First-principles data

Formula & Symmetry & System & Method & Remark & Result & measured \\
\hline
CoPd₅ & Cmmm & - & r2SCAN & - & density of states within about 0.2 eV of the Fermi level 0.950 states/eV per atom; spin polarisation near the Fermi level -48.23 %; largest spin moment on one atom 2.316 μB & - \\
CsKMoOF₅ & Imm2 & ε_biax = -1% in the (010) plane & PBEsol & - & net moment 0.11 μB per atom & - \\
PbSn₂ZnTe₄ & P4mm & under 2 GPa & PBEsol & - & volume 28.6 Å³ per atom & - \\
Ir₇Hg & Fm3̄m & cell parameters taken from Ir₇In & PBEsol & doubtful & density of states within about 0.2 eV of the Fermi level 1.032 states/eV per atom & - \\
Cu3Sb4 & C2/m & at 7.5 GPa & PET-MAD-S 1.6 (machine-learned potential) & doubtful: it relaxed to a cell whose proportions differ from the given one's by over 8% & volume 19.2 Å³ per atom & - \\
ScNi4Zn & F-43m & -0.75% biaxial strain in the (001) plane & MACE-MPA-0 (machine-learned potential) & - & energy relative to the unstrained cell 0.906 meV/atom; mean in-plane stress, positive in tension -1.509 GPa & - \\
MnIrCuZn & F-43m & - & PBEsol & not the ground state & density of states within about 0.2 eV of the Fermi level 0.543 states/eV per atom; mean Fermi velocity 4.528 10⁵ m/s; spin polarisation near the Fermi level -4.63 %; largest spin moment on one atom 3.350 μB & - \\
MnCr2Co5 & Cmmm & - & PBEsol & - & volume 10.2 Å³ per atom & - \\
Sr₂Ag₂SeTeF₂ & Cm & - & OFR2 & doubtful: it includes the strain energy of another functional's geometry & energy relative to the P4mm order 3.069 meV/atom & - \\
Na₆Si₂O₇ & P2/c & - & optB88-vdW & - & mean electron mass 0.47 electron masses & - \\
beta-ZrSi & - & uniaxially strained by -3% along [001] & HISS & - & volume 17.1 Å³ per atom & unstrained ZrSi (Cmcm): volume = 17.49 Å³/atom (diffraction) \\
NbNi₃ & Pmmn & sheared by +2.25% between the [010] and [100] axes & PBEsol & - & density of states within about 0.2 eV of the Fermi level 0.644 states/eV per atom; energy relative to the unstrained cell 1.226 meV/atom; shear stress 1.412 GPa & - \\